| formula | symmetry | case | theory | remark | result | expt. |
|---|---|---|---|---|---|---|
| FeZrF<sub>7</sub> | Cmc2<sub>1</sub>, no. 36 | - | r2SCAN+U+rVV10 | - | ρ 4.11 g/cm^3; decomposition energy ΔE<sub>d</sub> (compound minus competing phases) 15 meV/atom | - |
| K<sub>4</sub>LiSn<sub>2</sub>N<sub>3</sub> | C2/c, no. 15 | - | r²SCAN | - | volume 29.5 Å³ per atom | - |
| Fe7Co3Al10 | P2/m | - | r2SCAN+DMFT at 600 K with a fixed double counting, paramagnetic | - | band gap of the paramagnetic state from DMFT 0.0 eV; largest unscreened (instantaneous) local moment along one axis within DMFT 1.96 μ_B; maximum single-axis long-lived local moment of the paramagnetic phase from DMFT 1.33 μ_B | - |
| Cu<sub>3</sub>Ti<sub>2</sub>Ru<sub>2</sub>O<sub>12</sub> | Pn-3, no. 201 | - | r2SCAN+U | - | ρ 5.70 g/cm^3; decomposition energy ΔE<sub>d</sub> (compound minus competing phases) -9 meV/atom | - |
| ZrSbAs | Cmcm, no. 63 | - | r2SCAN+rVV10 | - | ρ 7.64 g/cm^3; decomposition energy ΔE<sub>d</sub> (compound minus competing phases) 316 meV/atom; atomization energy per atom 4.53 eV per atom; DOS at the Fermi level 0.37 per eV per atom | - |
| LiFeTaS<sub>3</sub> | P3m1, no. 156 | - | r2SCAN+rVV10 | - | volume 16.3 Å³ per atom | - |
| Fe2Al3Si | Fd-3m | - | r²SCAN | - | bulk modulus K 135 GPa | - |
| Ag<sub>4</sub>MnO<sub>3</sub>S | P1, no. 1 | - | r2SCAN+rVV10 | - | maximum on-site magnetic moment 4.23 μ_B; volume magnetization μ<sub>0M</sub> 0.00 T; absolute spin polarisation at the Fermi level 0.00 %; ferromagnetic stabilization energy relative to the lowest competing magnetic order -32 meV per magnetic atom | - |
| ZnCrTiSe3S | Pmm2 | - | r2SCAN+rVV10 | - | ρ 5.10 g/cm^3; decomposition energy ΔE<sub>d</sub> (compound minus competing phases) 21 meV/atom; atomization energy per atom 4.17 eV per atom | - |
| Zn<sub>5</sub>CN<sub>2</sub> | P3, no. 143 | - | r2SCAN+rVV10 | - | ΔH<sub>f</sub> -0.01 eV per atom | - |
| In<sub>2</sub>TaO<sub>5</sub> | Pc, no. 7 | - | r²SCAN | - | ΔH<sub>f</sub> -2.32 eV per atom | - |
| Ti5O8 | R3 | - | r2SCAN+U | the magnetic order is undecided | maximum on-site magnetic moment 0.65 μ_B; ferromagnetic stabilization energy relative to the lowest competing magnetic order -12 meV per magnetic atom | - |
| nickel oxide (NiO) | P6<sub>3</sub>/mmc, no. 194 | transition: Néel | HSE06 fit to orders | - | molecular-field Néel point (HSE06 fit to ordered spin states) 416 K; paramagnetic Curie temperature θ<sub>p</sub> by energy-mapping analysis with HSE06 -349 K; magnon bandwidth from HSE06 energy mapping 123 meV; HSE06 magnon velocity v<sub>m</sub> by the energy-mapping method 36.6 km/s | NiO (Fm-3m): Curie-Weiss temperature = -1310 K, highest magnon energy = 117 meV (roughly, at 78 K, by inelastic neutron scattering, on a crystal with four domains) |
| Sc<sub>2</sub>TiSi | P4/nmm, no. 129 | - | r²SCAN | the magnetic order is undecided | maximum on-site magnetic moment 0.67 μ_B; volume magnetization μ<sub>0M</sub> 0.08 T; absolute spin polarisation at the Fermi level 9 %; ferromagnetic stabilization energy relative to the lowest competing magnetic order 3 meV per magnetic atom | - |
| w-boron nitride | - | - | the RPA on two polymorphs (on r2SCAN's orbitals) | - | ΔE<sub>RPA</sub> (this structure minus the other) 7 meV/atom | - |
| Ca2ReO4 | Pbca | - | HSE | - | magnetic moment 0.00 Bohr magnetons per atom | - |
| Sc<sub>2</sub>NbO<sub>5</sub> | Pnnm, no. 58 | spin-paired calculation | r²SCAN | - | theoretical minimum vertical gap between the valence and conduction bands 0.89 eV | - |
| Cu<sub>2</sub>GaGe | Cmcm, no. 63 | - | r²SCAN | - | magnetic moment 0.00 Bohr magnetons per atom | - |
| beta-selenium dioxide | Pmc2<sub>1</sub>, no. 26 | - | AFQMC on cohesion (against r2SCAN+rVV10) | - | cohesive energy correction ΔE<sub>coh</sub> from AFQMC -0.14 eV per atom | - |
| SbI<sub>2</sub>Cl | P-1, no. 2 | - | r2SCAN+rVV10 | - | ΔH<sub>f</sub> -0.58 eV per atom | - |
| Ba2FeCo3As4 | Cm | - | r²SCAN | - | rigidity modulus 39 GPa; modulus of elasticity 96 GPa | - |
| CaV<sub>4</sub>CoInSi | Cmcm, no. 63 | - | r²SCAN | - | ρ 5.42 g/cm^3; decomposition energy ΔE<sub>d</sub> (compound minus competing phases) 72 meV/atom; atomization energy per atom 4.44 eV per atom; DOS at the Fermi level 0.78 per eV per atom | - |
| Zn<sub>3</sub>HfS<sub>5</sub> | P-6m2, no. 187 | - | r2SCAN+rVV10 | - | magnetic moment 0.00 Bohr magnetons per atom | - |
| Ti<sub>2</sub>SiN<sub>4</sub> | Pmma, no. 51 | - | r²SCAN | - | ρ 4.26 g/cm^3; decomposition energy ΔE<sub>d</sub> (compound minus competing phases) 85 meV/atom; atomization energy per atom 6.22 eV per atom; DOS at the Fermi level 0.08 per eV per atom | - |